Computed values

According to r²SCAN, hexagonal ThRh₂In in P6₃/mmc, #194 has a V/N of 20.3 Å³ per atom. At the r2SCAN+rVV10 level, Hf3As4 in I-43d shows a V/N of 18.9 Å³ per atom. According to r²SCAN, monoclinic K₂Mg₂O₃ in P2₁/c, #14 has a V/N of 15.0 Å³ per atom. According to r²SCAN, orthorhombic CsGdSiS₄ in P2₁2₁2₁, #19 has a V/N of 27.6 Å³ per atom. When CsGdSiS4 (P212121) is measured, the volume is 27.00 Å³/atom (diffraction). At the r²SCAN level, Co2O(AsO4) in I41/amd shows a V/N of 11.6 Å³ per atom. According to r²SCAN, tetragonal Nd₄ZrN₅ in I4, #79 has a V/N of 16.1 Å³ per atom. According to HSE, cubic ZnO₂ has a V/N of 9.7 Å³ per atom. According to optB86b-vdW, trigonal Na₂Pt₂Ge in P-3m1, #164 has a V/N of 19.9 Å³ per atom. At the PBE0 level, tetragonal Zr₈Si₇O₂₈(SeO₄) in I-4, #82 (NM calculation) shows a V/N of 10.0 Å³ per atom. According to optB86b-vdW, 2H-MoSeS in P63mc has a V/N of 19.1 Å³ per atom. According to r²SCAN, tetragonal LaPd₂Zn₉ in I4₁/amd, #141 has a V/N of 16.0 Å³ per atom. At the r²SCAN level, tetragonal Zr₂Ni₂GaSb in I-42d, #122 shows a V/N of 18.0 Å³ per atom.